First-principles data

With DD-r2SCANH with spin-orbit coupling, we obtain for Ga5La3O12 [Ia-3d, No. 230] a calculated band gap of 5.9 eV.

As measured, CoLa2O4 (Cmce) has an ordered moment of 2.9 μB (for Co). With r2SCAN+U, we obtain for orthorhombic CoLa2O4 a maximum local moment m_max of 2.48 μ_B, a magnetization of 0.00 T and an energetic preference for ferromagnetism over the lowest-lying alternative ordering of -80 meV per magnetic atom.

Calculations on Eu2H5 [I41/amd, No. 141] with DFT (r2SCAN) yield a total magnetic moment per atom of 1.9 μB/atom.

Experiment gives Nb2Bi2PbO9 (Cmc21) a band gap of 2.88 eV (Aurivillius, undoped, single-phase). With DD-r2SCANH with spin-orbit coupling, we obtain for Nb2Bi2PbO9 [Cmc21, No. 36] a calculated band gap of 3.7 eV.

Calculations on the (103) surface of BaPd2Zn2 [I4/mmm] with DFT (r2SCAN) (remark: perhaps lowered by a distortion) yield a surface energy per unit area of 0.8 J/m2.

With DFT (r2SCAN), we obtain for a neutral O vacancy in cristobalite-type BAsO4 [I-4] (O-rich) an E_form of 2.7 eV.

Calculations on SnAl2Ti5 [I4/mmm, No. 139] with DFT-PBEsol yield a density of 5.15 g cm⁻³, an energy relative to the most stable decomposition products of 5 meV per atom and a total DOS at the Fermi energy of 0.99 per eV per atom.

With r2SCAN+rVV10, we obtain for CaSn3Te4 [R-3m] a modulus of rigidity (G) of 29 GPa and a modulus of elasticity of 71 GPa.

Calculations on CuNiSc [Imma, No. 74] with DFT (r2SCAN) yield a total magnetic moment per atom of 0.0 μB/atom.

Calculations on Mg2Ru3O8 [C2/m] with r2SCAN+U yield a modulus of rigidity (G) of 49 GPa and a modulus of elasticity of 131 GPa.

Calculations on the (011) surface of NiPdSi2 [P21/m] with DFT (r2SCAN) yield an Ead of H using r²SCAN of -0.741 eV, an E_ads of CO (r2SCAN) of -0.78 eV and an atomic hydrogen adsorption energy minus CO adsorption energy from the r²SCAN meta-GGA of 0.03 eV.

With DFT (r2SCAN), we obtain for a (11-21) slab of SnPtLa [P-62m, No. 189] (remark: on the PtSn side of (11−21), with the saddle 0.57 eV below the gas) a dissociative adsorption barrier of gas-phase H2O (r2SCAN) of 0.00 eV.

Experimentally, Mg2Ga (P-62c) has a formation enthalpy of -35.1 kJ/mol, or -0.12126 eV/atom (referred to solid Mg and solid Ga). With DFT (r2SCAN), we obtain for Mg2Ga [P-62c] a ΔHf of -0.2 eV/atom.

With DFT (r2SCAN), we obtain for Sc3Te2S2 [C2/m, No. 12] a ΔHf of -1.8 eV/atom.

Calculations on Al8Zn16Cu7NaS32 [I-42m, No. 121] with B3LYP yield a calculated band gap of 3.1 eV.

With hybrid DFT (HSE06), we obtain for PbAs2O6 [P-31m, No. 162] a calculated minimum direct energy gap of 4.21 eV and a calculated fundamental gap including spin–orbit effects of 3.64 eV.

Calculations on Te2O5 [P21, No. 4] with DFT (r2SCAN) yield a modulus of rigidity (G) of 45 GPa and a modulus of elasticity of 105 GPa.

With DFT (r2SCAN), we obtain for Ga3Y3Si [Imm2, No. 44] an average volume per atom of 22 Å³ per atom.

Measurements on Rb2SiS3 (C2/m) find a volume of 29.48 Å³/atom (296 K, diffraction). With DFT (r2SCAN), we obtain for Rb2SiS3 [C2/m, No. 12] an average volume per atom of 30 Å³ per atom.

Calculations on GaRuV6 [Pm-3, No. 200] with DFT (r2SCAN) yield a calculated band gap of 0.0 eV.

Calculations on GaSrGeH [P3m1, No. 156] with the study of doping limits (r2SCAN, against HSE06's band edges) yield an n-type Fermi-level pinning position below the conduction band edge of 0.08 eV, a VBM-referenced Fermi energy at the hole-doping limit of 0.35 eV and a larger of the doping-limit offsets EC − E_lim(n) and E_lim(p) − EV of 0.35 eV.

With DFT (r2SCAN), we obtain for a (110) slab of ZnIr2Si [Fm-3m, No. 225] (remark: on (110), O next to Si, H to Ir) a dissociative adsorption barrier of gas-phase H2O (r2SCAN) of 0.43 eV, an energy barrier for H2O dissociation from the molecularly adsorbed state (r²SCAN) of 0.89 eV, a r2SCAN saddle-point energy for H2O dissociation of 0.435 eV and a r²SCAN co-adsorption energy of adjacent H2O fragments of -0.79 eV.

With DFT (r2SCAN), we obtain for MgIr4B4 [P42/n] a ΔHf of -0.4 eV/atom.

With DFT (r2SCAN), we obtain for Cd28Zn7O35C [R3, No. 146] (ISPIN = 1) an average volume per atom of 15 Å³ per atom.